First-principles data

Compound	Space group	System	Method	Remark	Atomic volume [A^3/atom]	experimental value
tetragonal Rh5Mn	P4/mmm, #123	-	SevenNet-0 (machine-learned potential)	doubtful: it relaxed to a cell whose proportions differ from the given one's by over 8%	13.8	-
orthorhombic Pd6CuAl2	Fmmm, #69	-	HSE12	-	14.2	-
TiCr2	Fd-3m	at 8 GPa	r²SCAN-L	-	12.7	TiCr2 (P63/mmc) at ambient pressure: volume 14.05 Å³/atom (diffraction)
Fe10CoPd	C2/m	-	EAM (force field)	-	11.9	-
orthorhombic TiNbMoCu	Pmmm, #47	+1.5% biaxial strain in the (001) plane	vdW-DF2	-	17.0	-
rhombohedral Hg4BeSe2Te3	R3m, #160	-	MACE-MPA-0 (machine-learned potential)	-	31.7	-
monoclinic C6H4N2Se	P21/c, #14	-	r²SCAN+D3(BJ)	-	11.8	volume 12.63 Å³/atom (291 K, diffraction)
tetragonal Mg4CoSTe4	I-4, #82	-	PET-OMat-S (machine-learned potential)	-	30.3	-
MgSc2Fe	P4/mmm	+2% biaxial strain in the (001) plane	revTPSS	-	19.3	-
tetragonal Sr2TeSe2	I4/mmm, #139	-	DFT-LDA	-	28.9	-
cubic Sc3Sn	Pm-3m, #221	-	DFT (r2SCAN)	-	22.9	-
rhombohedral La4Ti3O12	R-3, #148	-	DFT (r2SCAN)	-	12.3	volume 12.33 Å³/atom (diffraction)
rhombohedral graphite (C)	R-3m	-	DFT-LDA	-	8.4	volume 8.74 Å³/atom (diffraction)
hexagonal LaPdGa	P-6m2, #187	-	TPSS	-	22.5	-
orthorhombic Ag5PO4F2	Amm2, #38	+3% uniaxial strain along [100]	DFT (PBEsol)	-	13.6	-
orthorhombic Be2Cd3Se4Te	Imm2, #44	-	MACE-MPA-0 (machine-learned potential)	-	25.5	-
SrRuFeO6	P-31c	-	CHGNet 0.3.0 (machine-learned potential)	-	13.8	-
trigonal BaFeCoO6	P312, #149	at 1.5 GPa	DFT (PBEsol)	-	12.9	-
monoclinic Ni6PtPd	Cm, #8	-	MACE-MPA-0 (machine-learned potential)	-	12.2	-
NiAs-type PtSn	P63/mmc	-	MS-PBEl	-	20.0	volume 19.78 Å³/atom (diffraction)
TiHf2NbO8	Cm	+2.4% uniaxial strain along [001]	SevenNet-l3i5 (machine-learned potential)	-	13.6	-
Cd2Hg3Te5	I-4m2	-	Stillinger-Weber (force field)	-	33.8	-
cubic Cs2TlAlCl6	Fm-3m, #225	-	hybrid DFT (HSE06)	-	31.9	-
orthorhombic aluminium tetraoxycarbide	Cmc21, #36	-	hybrid DFT (HSE06)	-	12.4	volume 12.46 Å³/atom (diffraction)
trigonal MoCr3Al2C2	P3m1, #156	-0.5% biaxial strain in the (10-10) plane	DFT (PBEsol)	-	11.3	-
rhombohedral KIrTe2	R-3m, #166	-	DFT (r2SCAN)	-	28.2	-
hexagonal YRu	P63/mmc, #194	-	DFT (r2SCAN)	-	23.0	-
triclinic ZnCuMo2O8	P-1, #2	-	DFT (r2SCAN)	-	11.5	-
tetragonal CuIn8	I4/mmm, #139	at 2 GPa	PET-OMat-S (machine-learned potential)	doubtful: it relaxed to a cell whose proportions differ from the given one's by over 8%	24.2	-
tetragonal W2CoPtNi2	P4mm, #99	-	DFT (r2SCAN)	doubtful	13.2	-
BaMg2AgSi	I4mm	-	DFT-LDA	-	23.6	-
tetragonal Cu3Ir4	I4/mmm, #139	-	DFT (PBEsol)	-	13.1	-